DFT results

Formula	Space group	Case	Method	Remark	Result	lab value
hexagonal Ag3Ni2Y3	P-62m	-2% biaxial strain in the (0001) plane	PET-OMAD-S (machine-learned potential)	-	volume 19.3 Å³ per atom	-
triclinic C52H46O4	P-1	at 1 GPa	rVV10	-	volume 8.6 Å³ per atom	C52H46O4 (P-1) at ambient pressure: volume = 9.51 Å³/atom (100 K, diffraction)
W	Im-3m	-1.5% uniaxial strain along [110]	DFT (LDA)	-	density of states within about 0.2 eV of the Fermi level 0.465 states/eV per atom; mean Fermi velocity 8.353 10⁵ m/s; energy relative to the unstrained cell 4.470 meV/atom; uniaxial stress, positive in tension -6.020 GPa	-
rhombohedral La2Te2S	R-3m	+1.5% biaxial strain in the (0001) plane	PBE0-1/3	-	calculated band gap 2.90 eV	-
Ca2Sb3AsP2	P1	on the lattice of Ba2Sb3AsP2	DFT-HSE06	-	mean distance to the nearest neighbour 2.584 Å	-
monoclinic Ni3Ru4Rh	P2/m	-	MACE-MPA-0 (machine-learned potential)	-	shear modulus (Hill average) 131.8 GPa; Young's modulus (Hill average) 337.3 GPa; Poisson's ratio (Hill average) 0.280; longitudinal speed of sound in a polycrystal 6.290 km/s; transverse speed of sound in a polycrystal 3.480 km/s; elastic Debye temperature 490.5 K	-
CsHBr2	I4/mcm	+1.5% shear strain between [110] and [001]	DFT-HSE06	doubtful	hole mass (harmonic mean over directions) 1.428 m_e	-
tetragonal Mn5VTa4	P4/mmm	-	DFT-PBEsol	-	bulk modulus 258 GPa	-